formula, symmetry, theory, remark, formation energy [eV per atom], measured
BiCu, P6₃/mmc, PET-OMat-S (machine-learned potential), -, 0.13, -
MgNb2O6, P42/mnm, r2SCAN, doubtful: it includes the strain energy of another functional's geometry, -2.86, "MgNb2O6 (Pbcn): formation enthalpy = -2576 kJ/mol (powder, DSC heat of reaction of MgO with Nb2O5)"
PbSiGe₂, R3m, LAK, doubtful: it includes the strain energy of another functional's geometry, 0.27, -
V₂Se₂O₁₁, C2/c, PBE+U, -, -1.59, -
Pd2AgRu, Fm-3m, r2SCAN, doubtful: it includes the strain energy of another functional's geometry, 0.29, -
LiCaPb, P-6m2, PET-OMat-S (machine-learned potential), -, -0.47, -
rutile TiO2, P42/mnm, r2SCAN, doubtful: it includes the strain energy of another functional's geometry, -3.36, "formation enthalpy = -944 kJ/mol, or -3.261 eV/atom (rutile, 298 K)"
Ag2PdSn, P3m1, SCAN, doubtful: it includes the strain energy of another functional's geometry, -0.02, -
Cu₃Zn, R-3m, PBEsol, doubtful: it includes the strain energy of another functional's geometry, -0.02, Cu3Zn (phase not stated): formation enthalpy = -30.1 kJ/mol (298 K)
Mn2AsBr, P3m1, rVV10, -, -0.10, -
LaVSe₄, P2/m, PBE+D3(BJ), -, -0.95, -
zincblende MnSe, -, AM05, not the ground state, -0.10, MnSe (Fm-3m): formation enthalpy = -154.9 kJ/mol